Computed values

crystal	symmetry	case	functional	remark	total magnetic moment per atom [μB per atom]	experimental value
In2MnZnF6	Fm-3m, No. 225	-	PBEsol+U	-	0.5	-
Mn2Ni4SiGe	P4/mmm	-	r2SCAN	-	1.2	-
MnAgIn2Te4	I-42m	-	HSE12s	-	0.6	-
KErS2	P63/mmc	-	HSE03	-	0.8	-
HfCo2Sn	P4_2/mmc, No. 131	AFM, alternating (100) planes	r2SCAN	doubtful	0.0	HfCo2Sn (Fm-3m): saturation moment per atom 0.5025 μB (polycrystal, SQUID magnetometry)
Ta5Fe	Cmmm, No. 65	moments aligned ferromagnetically	r2SCAN	-	0.1	-
Np2Rh2Zn	P4/mbm, No. 127	-	optPBE-vdW	-	1.4	-
WTiCo8Al2	P3m1, No. 156	-	r2SCAN	-	1.0	-
Eu2Co3RuSi4	C222	+2% uniaxial strain along [010]	r2SCAN	-	1.4	-
TiRhCoGe	R3m	-	r2SCAN	-	0.0	-
Fe3GeO4	I-42m, No. 121	-	HSE06	not the ground state	1.5	-
BaFePdP2	F222, No. 22	-	optB88-vdW	-	0.0	-
PuGa2	P6/mmm	-	LDA	doubtful: it relaxed to a cell whose proportions differ from the given one's by over 8%	1.7	-
MnCo4Al5	P4/mmm, No. 123	-	PBEsol+SOC	-	0.2	-
MnAl (manganese aluminum)	P4/mmm, No. 123	collinear up-up-down state	HSE06	-	0.4	-
Fe7Al2	P-3m1, No. 164	-	PBEsol+SOC	-	1.6	-